formula  space group  system  functional  remark  result  measured
Al2InAsSb2  Imm2, orthorhombic  (0 1 0) slab, 12.9 Å thick film  r2SCAN  -  E_vac − E_VBM 5.1 eV  -
BZrN2Cl  I-4m2  (100) surface, 5.9 Å film  PET-MAD-S 1.6 (machine-learned potential)  -  surface energy γ 0.7 J m-2  -
FeSbSe  P2_1/c, monoclinic  (0 0 1) slab, 11.3 Å thick film  PET-OMat-S (machine-learned potential)  -  surface energy γ 0.8 J m-2  -
CaOBr  -  Se substituting for Br in a sheet, 1 in 8  PBEsol  -  substitution energy E_sub 2.9 eV  -
Pb2CdSnSe4 (lead cadmium tin selenide)  R3m, rhombohedral  (11-20) slab, 6.3 Å thick film  PBEsol  -  electron affinity 4.4 eV  -
ZrWMoS6 (zirconium tungsten molybdenum sulfide)  -  neutral vacancy on the S sublattice (V(S)) (next to 1 Mo and 2 Zr) in a sheet, 27-atom host supercell, chemical potentials taken from the elemental phases  HSE06  doubtful: it includes the strain energy of another functional's geometry  ΔE_f 2.5 eV  -
La3W2N6 (lanthanum tungsten nitride)  I4/mmm, tetragonal  neutral interstitial B atom (B(i)), 33-atom host supercell, chemical potentials taken from the elemental phases  HSE06  doubtful: it includes the strain energy of another functional's geometry  ΔE_f 0.9 eV  -
Ru4Mn4Ti4ZrHf3  P-43m, cubic  -  PBEsol  -  mean density of states in a window of roughly ±0.4 eV centred on E_F 0.847 states/eV per atom; spin polarization around the Fermi energy -21.22 %; maximum site-projected spin moment 0.408 μ_B; magnetocrystalline anisotropy per atom (positive favours an easy axis over an easy plane) 0.000 meV atom⁻¹; magnetocrystalline anisotropy constant K (K > 0 for an easy axis) 0.000 MJ/m³; μ_orb of the most magnetic element 0.013 μ_B  -
intermetallic Y2Cu7Al  P-4m2, tetragonal  Ag-for-Cu substitution (Ag(Cu)) (site 2 of 5), 1 out of 28  r2SCAN+rVV10  -  mean density of states in a window of roughly ±0.4 eV centred on E_F 0.493 states/eV per atom  -
Ag3PSe4  Pmn2_1, orthorhombic  (1 0 0) slab, 3.9 Å thick film  PBEsol  -  electron affinity 4.2 eV  -
CaHfAg2Sb4  P4mm  neutral Ca interstitial, 32-atom cell  r2SCAN+D3(BJ)-ATM  -  mean density of states in a window of roughly ±0.4 eV centred on E_F 0.265 states/eV per atom  -
Sc2PAs  R-3m  neutral As vacancy, 28-atom cell  HSE06  -  mean density of states in a window of roughly ±0.4 eV centred on E_F 0.177 states/eV per atom  -
intermetallic Ra2Sn  Fm-3m, cubic  -  r2SCAN  -  mean atomic volume 54 A^3/atom  -
intermetallic LaYRhCu  F-43m, cubic  (1 1 0) slab, 12.3 Å thick film  OFR2  -  mean density of states in a window of roughly ±0.2 eV centred on E_F 0.804 states/eV per atom  -
rhombohedral Al4C3  R-3m  -  HSE06  -  computed widest DOS gap near the Fermi level E_F 2.157 eV; computed occupied-unoccupied gap 2.157 eV  band gap = 2.3 eV (single crystal, optical absorption)
CsCl-type RuSi  Pm-3m  In substituting for Si, 1 in 16  PBEsol  -  substitution energy E_sub 2.2 eV  -
intermetallic Ag7Al  P4/mmm, tetragonal  Ge-for-Al substitution (Ge(Al)), 1 out of 4  HSE06  -  mean density of states in a window of roughly ±0.4 eV centred on E_F 0.252 states/eV per atom  -
reidite (ZrSiO4)  I41/a  Re substituting for Zr, 1 in 8  HSE06  doubtful: it includes the strain energy of another functional's geometry  substitution energy E_sub 9.6 eV  -
GaAlS3 (gallium aluminum sulfide)  Cmc2_1, orthorhombic  -  LDA  -  hole effective mass m_h* harmonically averaged over directions 1.341 m_0  -
CaMgV4O10  Amm2  -  Hartree-Fock  -  maximum site-projected spin moment 0.863 μ_B  -
PuSb2  Cmce  -  PBEsol  -  mean atomic volume 26 A^3/atom  -
ordered GeS0.25Se0.75  P2_1/m, monoclinic  ultrathin sheet, 2 ML  LDA  -  computed electronic band gap 1.1 eV  GeS0.25Se0.75 (alloy, Pnma): band gap = 1.27 eV (nanostructure, diffuse reflectance)
intermetallic LaTa2Fe3  P4/mmm, tetragonal  (1 1 0) slab, 10.7 Å thick film  r2SCAN  -  mean density of states in a window of roughly ±0.2 eV centred on E_F 0.962 states/eV per atom; spin polarization around the Fermi energy -13.45 %; maximum site-projected spin moment 2.519 μ_B  -
intermetallic Ir2Pt  I4/mmm, tetragonal  (1 0 0) slab, 9.6 Å thick film  optB88-vdW  -  work function φ 5.3 eV  -
intermetallic Sr2AgBi  Fm-3m, cubic  -  MACE-MPA-0 (machine-learned potential)  -  Hill shear modulus 13.74 GPa; Hill-averaged Young's modulus 34.64 GPa; elastic stiffness c11 47.58 GPa; elastic stiffness c12 12.38 GPa; elastic stiffness c44 11.63 GPa; polycrystalline Poisson's ratio ν (Hill average) 0.261  -
Pb2CN2BrCl  Cm, monoclinic  -  PET-OMAD-S (machine-learned potential)  -  E_form -0.5 eV/atom  -
intermetallic Ru2CuAl3  Cmmm, orthorhombic  (0 1 0) slab, 12.5 Å thick film  LDA  -  mean density of states in a window of roughly ±0.2 eV centred on E_F 0.362 states/eV per atom  -
intermetallic Au2Al  -  thin film exposing the (110) face, approx. thickness 10 Å, Hg instead of the outermost Au  r2SCAN  doubtful  mean density of states in a window of roughly ±0.2 eV centred on E_F 0.250 states/eV per atom  -
intermetallic Mg4RhAu  P2/m, monoclinic  -  PBEsol  -  mean density of states in a window of roughly ±0.4 eV centred on E_F 0.408 states/eV per atom; ΔE_mix vs. I4/mmm Mg2Rh and I4/mmm Mg2Au 25.39 meV atom⁻¹  -
Y2C3N6  C2/m, monoclinic  -  r2SCAN  -  Hill shear modulus 46.65 GPa; Hill-averaged Young's modulus 122.6 GPa; polycrystalline Poisson's ratio ν (Hill average) 0.314; polycrystalline P-wave velocity 6.981 km s⁻¹; polycrystalline transverse sound velocity 3.636 km s⁻¹; Debye temperature (elastic) 518.6 K  -
CdTlAsBr6  P312, trigonal  (11-20) slab, 13.9 Å thick film  PBEsol  -  surface energy γ 0.1 J m-2  -
Ti2MnTe6 (titanium manganese telluride)  -  Cl-for-Te substitution (Cl(Te)) (next to 2 Mn and 1 Ti) in a sheet, 1 out of 18  mBEEF  -  mean density of states in a window of roughly ±0.4 eV centred on E_F 0.317 states/eV per atom; spin polarization around the Fermi energy 43.62 %; total spin magnetic moment of the cell 11.38 μ_B; maximum site-projected spin moment 3.966 μ_B  -